Simulation summary

Experiment gives SnCsCl3 (Pm-3m) a volume of 33.35 Å³/atom (diffraction). cubic SnCsCl₃ was studied in GGA-PBE, where its mean atomic volume equals 35.8 A^3/atom.
Within GGA-PBE, BaK₂Si₄ (Ima2) ((001) biaxial strain, ε = -0.75%) is found to have a mean atomic volume of 30.6 A^3/atom.
Zr3SiO8 (C2/m) was studied in GGA-PBEsol, where its mean atomic volume equals 11.4 A^3/atom.
When SiO2 (P3221) is measured, the volume is 12.54 Å³/atom (diffraction). Within GGA-PBEsol, α-quartz SiO₂ is found to have a mean atomic volume of 12.8 A^3/atom.
Within GGA-PBE, CdPbH₄ (P4/mmm) (at p = 8 GPa) is found to have a mean atomic volume of 11.3 A^3/atom.
ordered GeS₀.₅Se₀.₅ (R3m) was studied in MACE-MPA-0 (machine-learned potential), where its mean atomic volume equals 22.3 A^3/atom.
Within GGA-PBEsol, Zn₃Cd₂S₃Se₂ (R3m) is found to have a mean atomic volume of 22.6 A^3/atom.
Within GGA-PBE, NbHf₃N₄ (Pm-3m) is found to have a mean atomic volume of 11.4 A^3/atom.
When unstrained MgLa (Pm-3m) is measured, the volume is 31.29 Å³/atom (diffraction). B2 MgLa ((110) biaxial strain, ε = +1%) was studied in GGA-PBEsol, where its mean atomic volume equals 30.4 A^3/atom.
Within MACE-MPA-0 (machine-learned potential), WZrLi₂O₆ (P4/m) is found to have a mean atomic volume of 12.2 A^3/atom.
Within GGA-PBE, Ta₂S₅ (Cmmm) is found to have a mean atomic volume of 24.7 A^3/atom.
Within PET-OMAD-S (machine-learned potential), AuCoMoTi (P4mm) ((001) biaxial strain, ε = +0.8%) is found to have a mean atomic volume of 14.5 A^3/atom.
Al₃In₃PSb₅ (Pm) was studied in GGA-PBEsol, where its mean atomic volume equals 30.1 A^3/atom.
As measured, CuSe (P63/mmc) has a volume of 19.31 Å³/atom (diffraction). Within PBE+D3(BJ), hexagonal CuSe (initially P63/mmc) is found to have a mean atomic volume of 19.7 A^3/atom.
Within LDA, MnTiSr₂O₆ (Fm-3m) ((001) biaxial strain, ε = -2.4%) is found to have a mean atomic volume of 10.6 A^3/atom.
Within PBEsol+D3(BJ), zincblende SnC (uniaxial [110] strain of +0.8%) is found to have a mean atomic volume of 15.6 A^3/atom.
Sn₃Mg₅K₂ (I4/mmm) was studied in PET-OMAD-S (machine-learned potential), where its mean atomic volume equals 28.4 A^3/atom.
MnPSe3 (C2/m) was studied in rev-vdW-DF2, where its mean atomic volume equals 23.2 A^3/atom.
CrNbO4 (I-4m2) was studied in r²SCAN, where its mean atomic volume equals 12.0 A^3/atom.
In2GaAlO6 (R3) (-1.5% uniaxial strain along [11-20]) was studied in MACE-MPA-0+D3(BJ) (machine-learned potential), where its mean atomic volume equals 10.7 A^3/atom.
SnRuSr₂O₆ (C2/m) (uniaxial [001] strain of +1%) was studied in SevenNet-l3i5 (machine-learned potential), where its mean atomic volume equals 13.3 A^3/atom.
Al₄GaYN₆ (Cm) ((100) biaxial strain, ε = +1.5%) was studied in GGA-PBEsol, where its mean atomic volume equals 11.9 A^3/atom.
Within PET-OMAD-S (machine-learned potential), MoVNbSc (Pm) (uniaxial [100] strain of +2.25%) is found to have a mean atomic volume of 16.5 A^3/atom.
As measured, unstrained BN (P63/mmc) has a volume of 9.04 Å³/atom (diffraction). h-BN (P63/mmc) (-1.5% uniaxial strain along [1-100]) was studied in GFN1-xTB (tight binding), where its mean atomic volume equals 9.1 A^3/atom.
Within r²SCAN, HgCs₂GeCl₆ (Amm2) (uniaxial [001] strain of +1.5%) is found to have a mean atomic volume of 31.1 A^3/atom.
Within GGA-PBE, NbHfC₂ (C2/c) is found to have a mean atomic volume of 11.8 A^3/atom.
Within PBE+D3(BJ), In3GaSe4 (P3m1) (-2% biaxial strain in the (0001) plane) is found to have a mean atomic volume of 27.2 A^3/atom.
Within GGA-PBEsol, BiAlO3 (P4mm) is found to have a mean atomic volume of 11.7 A^3/atom.
Within SevenNet-0 (machine-learned potential), L12 TiAl3 (Pm-3m) is found to have a mean atomic volume of 15.8 A^3/atom.
RhB (P6₃/mmc) was studied in MACE-MPA-0 (machine-learned potential), where its mean atomic volume equals 10.2 A^3/atom.
Within MACE-MPA-0 (machine-learned potential), PdAgCo₂ (P-6m2) (uniaxial [1-100] strain of -1.6%) is found to have a mean atomic volume of 14.0 A^3/atom.
Within PET-MAD-S 1.6 (machine-learned potential), Cu₂VYSi₄ (P4mm) is found to have a mean atomic volume of 15.1 A^3/atom.